La21Fe8C12Bi7 (Fm-3m): calculated and measured properties

Volume. In the lab it is 23.34 Å³/atom (293 K, diffraction). Calculations give 24.03 Å³/atom with DFT-r2SCAN.